DFT results

Cu3S2Se (P3m1), at 3 GPa; PET-OMat-S (machine-learned potential); atomic volume: 18 Å3/atom
In$_{2}$Ga$_{5}$N$_{2}$Sb$_{5}$ (Cm); PET-OMAD-S (machine-learned potential) (remark: doubtful: it relaxed to a cell whose proportions differ from the given one's by over 8%); atomic volume: 21 Å3/atom
PbTi$_{2}$SiO$_{8}$ (P3m1); GGA-PBEsol; atomic volume: 24 Å3/atom
AlBN$_{2}$ (P3m1); GGA-PBE; atomic volume: 8 Å3/atom
KYS2 (R-3m); DFT-LDA; atomic volume: 24 Å3/atom; vs measured: volume 25.54 Å³/atom (293 K, diffraction)
rhodium metal (Fm$\bar{3}$m), 3 GPa; MEAM (force field); atomic volume: 14 Å3/atom; vs measured: Rh (Fm-3m) at ambient pressure: volume 13.75 Å³/atom (diffraction)
CuRhO$_{2}$ (I4$_{1}$/amd); PET-OMat-S (machine-learned potential); atomic volume: 11 Å3/atom; vs measured: CuRhO2 (R-3m): volume 11.71 Å³/atom (diffraction)
SnGeO$_{4}$ (P2$_{1}$/c); rigid-ion Morse (force field); atomic volume: 11 Å3/atom